compound  symmetry  case  method  remark  result  measured
AlMn2Si  I4/mmm  (100) face, 5.6 Å film  AM05  doubtful: it includes the strain energy of another functional's geometry  surface energy σ 2.19 J/m^2  -
Zn2SrCs2S4  C2/m  -  r2SCAN  -  calculated band gap Eg 2.86 eV  -
Zn4Cu4Au  I4/mmm  Hg-for-Zn substitution, 1 in 12  r2SCAN  -  ΔE_sub 0.87 eV  -
Bi2Se3O10  C2/c  Te-for-Bi substitution, 1 in 4  r2SCAN  -  net magnetic moment of the simulation cell (spin only) 1 μB; largest atomic spin magnetic moment 0.203 μB  -
IrCa4O6  R-3c  -  r2SCAN  -  a 9.320 angstrom; c-axis lattice parameter 11.14 angstrom  a = 9.303, c = 11.086 Å (rhombohedral K4CdCl6-type, single crystal, hexagonal setting, single-crystal X-ray diffraction)
HgCuAgSiS4  I-4  -  r2SCAN  -  formation energy from the elements -0.47 eV per atom  -
TiVW4N6  Pm  -  r²SCAN+rVV10  -  density of states N(E) averaged over approximately EF ± 0.4 eV 0.422 states/eV per atom  -
2H-CuYO2  P6_3/mmc  Ir-for-Cu substitution, 25% Ir  mBEEF  doubtful: the moment doesn't fit the electron count, so bands are partly filled on this k-mesh  net magnetic moment of the simulation cell (spin only) 1.156 μB; largest atomic spin magnetic moment 1.018 μB  -
stannite-type SnHgCu2S4  -  Mg-for-Cu substitution, 1 in 8  HSE06  -  calculated maximum gap around the Fermi energy 0.646 eV; calculated electronic gap between occupied and empty levels 0.000 eV  undoped SnHgCu2S4 (I-42m): band gap = 0.9 eV (powder, diffuse reflectance)
SnFeNbLi  F-43m  neutral Sn on the Fe site, 32-atom cell  PBEsol+DMFT  -  maximum long-time d-shell magnetic moment in the paramagnetic phase 0.311 μB; largest instantaneous d-electron local moment 1.806 μB  -
Mo3Nb2N5  P-6m2  S-for-N substitution (site 3 of 3), 1 in 20  HSE06  -  density of states N(E) averaged over approximately EF ± 0.4 eV 0.318 states/eV per atom  -
ZnAgSc4  P4/mmm  -  PBEsol  -  C33 93.24 GPa; C44 50.17 GPa; ν (Hill average) 0.300; vL (polycrystal) 4.905 km s⁻¹; vt (polycrystal) 2.622 km s⁻¹; Debye temperature derived from elastic moduli 318.1 K  -
Co3TaTi2  P4/mmm  (101) face, 11.0 Å film  PBEsol  -  density of states N(E) averaged over approximately EF ± 0.2 eV 0.725 states/eV per atom; spin polarization around the Fermi energy 0.19 %; largest atomic spin magnetic moment 0.685 μB  -
Ga4BaO7  C2/c  neutral Ga vacancy (site 2 of 2), 24-atom cell  N12-SX  -  calculated maximum gap around the Fermi energy 1.988 eV; calculated electronic gap between occupied and empty levels 1.988 eV; net magnetic moment of the simulation cell (spin only) 3 μB; largest atomic spin magnetic moment 0.776 μB  -
MgZn4Se4Te  Cm  (010) surface, 8.2 Å film  r²SCAN+D3(BJ)  -  valence band maximum below the vacuum level 5.92 eV  -
Co5Mn6Ge  Cmmm  -  PBEsol  -  volume 11.5 Å³ per atom  -
Ti2W2C3  C2/m  (001) surface, 10.3 Å film  HSE06  doubtful: it includes the strain energy of another functional's geometry  surface energy σ 2.88 J/m^2  -
Sn2BeMgAs4  I-4  -  r2SCAN  -  directional harmonic mean hole mass ⟨1/mh*⟩⁻¹ 0.178 m_e  -
Zr3Au3Cu2  P-62m  (10-10) surface, 11.9 Å film  SevenNet-l3i5 (machine-learned potential)  -  surface energy σ 1.31 J/m^2  -
Zr3S2Se3Te  -  neutral Se on the Zr site (next to 1 S, 4 Se and 1 Te) in a sheet, 27-atom cell  HSE06  -  calculated maximum gap around the Fermi energy 0.898 eV; calculated electronic gap between occupied and empty levels 0.898 eV  -
Co21B6Sn2  Fm-3m  Pt-for-Co substitution (12-fold site), 1 in 21  r2SCAN  doubtful  ΔE_sub -0.11 eV  -
HfFe4Pd  F-43m  neutral Fe vacancy, 24-atom cell  HSE06  -  density of states N(E) averaged over approximately EF ± 0.4 eV 0.488 states/eV per atom; spin polarization around the Fermi energy -28.56 %; net magnetic moment of the simulation cell (spin only) 39.42 μB; largest atomic spin magnetic moment 3.079 μB  -
Mo3Ta3CN5  P2  -  PBEsol  -  formation energy from the elements -0.87 eV per atom  -
ordered In0.5Ga0.5As  Pmm2  neutral Ga vacancy (site 1 of 2), 24-atom cell, from the pure elements  PBEsol  doubtful  energy of formation 3.05 eV  -